Calculated properties

Ge2N2O (110) (Cmc2_1, No. 36), thickness t = 9.8 Å; vdW-DF-cx; EA: 4.6 eV
ZrO2, slab model of the (010) surface, ≈8-Å-thick layer; TPSS; EA: 1.4 eV
InCuSe2 (11-20) (P3m1, No. 156), thickness t = 8.1 Å; PBE+D3(BJ); EA: 4.4 eV; vs measured: InCuSe2 (I-42d): electron affinity 4.6 eV
Cd2HgZn2S5 (R3m), (11-20) surface, 4.0 Å film; DFT (PBEsol); EA: 3.8 eV
Co2AsI (11-20) (P-6m2, No. 187), thickness t = 5.4 Å; DFT (r2SCAN); EA: 4.9 eV
ZnMgO2, slab model of the (110) surface, ~8 Å slab cut parallel to the {100} planes of the cubic parent structure; DFT (PBEsol); EA: 3.3 eV
wurtzite GaN (10-10) (P6_3mc, No. 186), thickness t = 5.5 Å; DFT (PBEsol); EA: 3.9 eV; vs measured: electron affinity 4.06 eV ((10-10) face, scanning tunnelling spectroscopy in vacuum)
Al5P3As2 (Imm2), (100) surface, 5.9 Å film; PBE+D3; EA: 5.3 eV
SnGeSb4Te8 (P2/m, No. 10), nanosheet, number of layers: 1; rev-vdW-DF2; EA: 4.4 eV
B4 MgSe (11-20), thickness t = 6.3 Å; PW91; EA: 3.2 eV
AlGa3As2P2 (010) (Cm, No. 8), thickness t = 3.9 Å; optB88-vdW; EA: 3.9 eV
InAlAsSb (R3m), (11-20) surface, 3.9 Å film; DFT (PBE); EA: 3.9 eV